{"formula": "rhombohedral Al1 Ga2 Lu1 O6", "sg": "R3, #146", "case": "uniaxially strained by +1% along [0001]", "xc": "GGA-PBE", "orientationally averaged effective hole mass (harmonic average) [m0]": 2.147, "E(ε) − E(0) [meV/atom]": 0.614, "longitudinal stress in uniaxial tension (+) or compression (−) [GPa]": 2.150}
{"formula": "cubic magnesium monoxide", "sg": "Fm-3m, #225", "xc": "GLLB-SC", "m_e* [m0]": 0.41}
{"formula": "rhombohedral Au1 Ga1 S1 Te1", "sg": "R3m, #160", "xc": "LAK", "density of states within about 0.2 eV of the Fermi energy [states/eV per atom]": 0.086}
{"formula": "Ga3AlAs4", "sg": "I-42m", "case": "+1.5% biaxial strain in the (100) plane, other dimensions held", "xc": "GGA-PBEsol", "E(ε) − E(0) [meV/atom]": 4.907, "mean in-plane stress (negative in compression) [GPa]": 2.256}
{"formula": "orthorhombic B3 Co1 Hf3 Ru2", "sg": "Amm2, #38", "xc": "SCAN", "remark": "doubtful: the average over energy may be far from the value at the Fermi level itself, and can even change the other way", "density of states within about 0.2 eV of the Fermi energy [states/eV per atom]": 0.230}
{"formula": "germanium(II) selenide", "case": "freestanding sheet, strained +3% along both in-plane axes", "xc": "PW91", "E_vac − E_VBM [eV]": 5.0}
{"formula": "tetragonal Nb1 Ni3", "sg": "I4/mmm, #139", "case": "at a pressure of 6 GPa", "xc": "PET-OMat-S (machine-learned potential)", "volume [Å3/atom]": 12, "lab value": "Nb1 Ni3 (I4/mmm) at ambient pressure: volume = 12.14 Å³/atom (diffraction)"}
{"formula": "trigonal Mo2 Se3 Te1", "sg": "P3m1, #156", "case": "uniaxially strained by +1.2% along [11-20]", "xc": "HSE", "calculated lowest direct band-gap energy E_dir [eV]": 1.465, "lab value": "Mo2 Se3 Te1 (alloy, P63/mmc): optical gap = 1.42 eV (1 layer, photoluminescence peak)"}